First-principles data

Formula & Space group & System & Method & Remark & Result & measured \\
\hline
monoclinic TaVO$_5$ & Pm, #6 & at 9 GPa & r2SCAN meta-GGA & - & hole mass (harmonic mean over directions) 1.720 m_e & - \\
LuF3 & P-3c1 & +2.4% uniaxial strain along [0001] & HSE06@PBE & - & computed smallest direct gap 10.68 eV & - \\
ordered chalcopyrite zinc tin diphosphide & - & - & GLLB-SC & - & computed band gap 1.67 eV & band gap = 1.62 eV \\
Nb2CoCu & Pm & - & TPSS & - & density of states within about 0.2 eV of the Fermi level 0.973 states/eV per atom; mean Fermi velocity 2.815 10⁵ m/s & - \\
orthorhombic lanthanum orthoantimonate & Cmc2$_1$, #36 & - & DFT (PBE) & doubtful & hole mass (harmonic mean over directions) 2.931 m_e & - \\
tetragonal ordered Ta$_{0.5}$Nb$_{0.5}$Pt$_3$ & P4/mmm, #123 & - & r2SCAN meta-GGA & - & density of states within about 0.2 eV of the Fermi level 1.248 states/eV per atom & - \\
SnSb2S2Te2 & - & sheet, +4% biaxial strain in its plane & DFT (PBE) & doubtful & ionization energy 5.29 eV & - \\
delafossite silver indium oxide & R$\bar{3}$m, #166 & - & DFT (PBEsol) & without LO-TO splitting & highest zone-center phonon 601 cm⁻¹ & highest zone-centre phonon = 614 cm⁻¹ (3-layer polytype, powder, Raman) \\
monoclinic ordered Ta$_{0.5}$Nb$_{0.5}$AsO$_5$ & Pm, #6 & on the lattice of TaNbV2O10 & PBEsol+U & - & computed band gap 0.00 eV & - \\
monoclinic GeSiN$_2$O & P2$_1$, #4 & +3% biaxial strain in the (100) plane, other dimensions held & HSE06@PBE & - & computed smallest direct gap 4.519 eV & - \\
Nb2AsP & Imm2 & +1.5% shear strain between [010] and [100] & DFT (PBEsol) & doubtful & density of states within about 0.2 eV of the Fermi level 0.173 states/eV per atom; mean Fermi velocity 3.126 10⁵ m/s & - \\
CdHgSSe & P3m1 & - & DFT (PBEsol) & - & volume 26.9 Å³ per atom & - \\